Simulation summary

GGA-PBEsol run on VFe5Co4 [P4/mmm] (remark: doubtful) finished: D(E) averaged from about 0.2 eV below to about 0.2 eV above E_F = 0.915 states/eV per atom, near-E_F spin polarization = -49.63 %, maximum local spin moment = 2.657 μB
GGA-PBE run on nitratine (NaNO3) [R-3c], +1% uniaxial strain along [11-20] finished: volume = 13.2 Å³/atom; vs experiment: unstrained NaNO3 (R-3c): volume = 12.69 Å³/atom (diffraction)
PBE+D3(BJ) run on Ga3SeS2 [C2/m], biaxial ε_∥ = +0.8%, (010) plane finished: volume = 22.9 Å³/atom
r²SCAN run on TiMoCSi [R3m] finished: volume = 13.1 Å³/atom